Calculated properties

When Hf3MnPd12 in P4/mmm is calculated with DFT-HSE06, the net magnetic moment μ is 0.30 μB/atom.

We ran DFT-HSE06 on Co8HfMg3 in P3m1 and found that its net magnetic moment μ is 1.09 μB/atom.

When IrUGe2 in Immm is calculated with LDA (VWN), the net magnetic moment μ is 0.45 μB/atom.

When CeBr3 in P63/m is calculated with DFT (LDA), the net magnetic moment μ is 0.25 μB/atom.

We ran PBEsol+SOC on AlCr2TiC2 in P6_3/mmc and found that its net magnetic moment μ is 0.31 μB/atom.

When Au3Cr in P6_3/mmc (AFM ↑↑↓↓) is calculated with optB86b-vdW, the net magnetic moment μ is 0.00 μB/atom.

We ran DFT-PBEsol on Ag2Ni7 in P-62m (fixed Ni7Cu2 cell) and found that its net magnetic moment μ is 0.38 μB/atom.

When Ga2Ni3IrCo2 in P-4m2 is calculated with DFT-PBEsol, the net magnetic moment μ is 0.53 μB/atom.

When MnTe2 in R-3m is calculated with LDA (VWN), the net magnetic moment μ is 1.00 μB/atom.

We ran DFT-PBEsol on B20 MnGe (AFM ↑↑↓↓) and found that its net magnetic moment μ is 0.00 μB/atom. Experiment gives MnGe (cubic B20 (FeSi type), P213) a saturation moment per atom of 1 μB (ceramic, high-field magnetisation).

We ran DFT-HSE06 on Mn2LaSiN in Cmcm (+0.75% uniaxial strain parallel to [100]) and found that its net magnetic moment μ is 0.00 μB/atom.

When Mo4MnGaSe8 in F-43m is calculated with DFT-r2SCAN, the net magnetic moment μ is 0.29 μB/atom.

We ran PBEsol+SOC on γ′-Co3Ti (+1.5% uniaxial strain parallel to [111]) and found that its net magnetic moment μ is 0.64 μB/atom.

When GaRuCaBaO6 in F-43m is calculated with SCAN (remark: not the ground state), the net magnetic moment μ is 0.30 μB/atom.

We ran HISS on ReMoTiS6 in P3m1 (under an applied pressure of 2 GPa) and found that its net magnetic moment μ is 0.05 μB/atom.

We ran BEEF-vdW on Ni2Fe7 in P-3m1 and found that its net magnetic moment μ is 2.16 μB/atom.

We ran DFT-PBEsol on Ru4Mn2SiGe in P4/mmm (fixed Mn2Co4SiGe cell) and found that its net magnetic moment μ is 0.73 μB/atom.

When V3TaO8 in R-3 is calculated with rev-vdW-DF2, the net magnetic moment μ is 0.33 μB/atom.

We ran HISS on CrB-type MnB ((001) biaxial strain, ε = +1%) and found that its net magnetic moment μ is 1.38 μB/atom. Measurements on unstrained MnB (Cmcm) find a saturation moment per atom of 0.77 μB (10 K, vibrating-sample magnetometry).

We ran DFT-r2SCAN on NiBaS2O8 in R-3 (fixed BaNiSe2O8 cell) and found that its net magnetic moment μ is 0.17 μB/atom.

When Al3Co2Fe7 in Cm is calculated with DFT-HSE06, the net magnetic moment μ is 1.84 μB/atom.

We ran PBEsol+SOC on NiCo6Fe2Sc3 in R-3m and found that its net magnetic moment μ is 0.95 μB/atom.

We ran DFT-HSE06 on RuKF6 in R-3 and found that its net magnetic moment μ is 0.38 μB/atom.

When Be5Fe in F-43m is calculated with DFT-PBEsol, the net magnetic moment μ is 0.23 μB/atom.